Simulation summary

PET-OMat-S (machine-learned potential) gives PbCaVO4 [I4mm, No. 107] a volume per atom of 13.5 A^3/atom. r2SCAN gives Ru2PtNi [P3m1, No. 156] (-1% (0001) biaxial strain) an average band velocity magnitude at EF of 3.347 10⁵ m/s, an E_strain of 4.597 meV/atom and an average in-plane normal stress (+ tensile, − compressive) of -5.360 GPa. MACE-MPA-0 (machine-learned potential) gives Ca2TiPbO6 [P4/mmm] an E_form of -2.38 eV atom⁻¹. PET-MAD-S 1.6+D3(BJ) (machine-learned potential) predicts that 1T-tin disulfide (under an applied pressure of 3 GPa) has a volume per atom of 21.3 A^3/atom. r2SCAN gives ordered CuGa0.5Al0.5O2 [C2/m, No. 12] a volume per atom of 10.4 A^3/atom. r2SCAN gives 3C-silicon carbide [F-43m, No. 216] (-2% (111) biaxial strain) an E_strain of 17.51 meV/atom and an average in-plane normal stress (+ tensile, − compressive) of -13.33 GPa. PBE predicts that CuCo3 [R-3m, No. 166] has a crystallographic density Dx of 8.957 g/cm³, a mean distance to the closest neighbouring atom of 2.473 Å, a length of lattice vector a of 2.496 Å, a c-axis length of 24.78 Å and an average distance from the Co site to its 12 nearest neighbors of 2.498 Å. GFN1-xTB (tight binding) predicts that tungsten disulfide (WS2) [P63/mmc, No. 194] (-1.2% uniaxial deformation along [11-20]) has a mh* (harmonic average over directions) of 0.657 m_0, an E_strain of 1.567 meV/atom and a uniaxial stress (+ tensile, − compressive) of -2.481 GPa. Experiment gives WS2 (single-layer 2H, P63/mmc) a hole mass of 0.45 m_e (monolayer, doped, 85 K, ARPES).